{"compound": "rhombohedral Al4C3", "system": "uniaxially strained by +1% along [0001]", "measured": "unstrained Al4C3 (R-3m): volume = 11.42 Å³/atom (diffraction)", "method": "PET-OMAD-S (machine-learned potential)", "volume per atom [Å^3/atom]": 11.6}
{"compound": "PbHg3Se2Te2", "space_group": "Cm", "method": "MACE-MPA-0 (machine-learned potential)", "ΔH_f [eV atom⁻¹]": -0.21}
{"compound": "cubic TiPbBa2O6", "space_group": "Fm-3m, cubic", "method": "DFT-PBEsol", "ΔH_f [eV atom⁻¹]": -2.50}
{"compound": "In3GaAs2Bi2", "space_group": "P-4m2", "system": "on the lattice of In3GaAs2Sb2", "method": "DFT-PBE", "remark": "doubtful", "Voigt–Reuss–Hill shear modulus [GPa]": 15.79, "Young's modulus (Voigt–Reuss–Hill average) [GPa]": 42.85, "elastic stiffness c11 [GPa]": 67.27, "elastic stiffness c12 [GPa]": 42.49, "elastic stiffness c13 [GPa]": 41.12, "elastic stiffness c33 [GPa]": 66.06}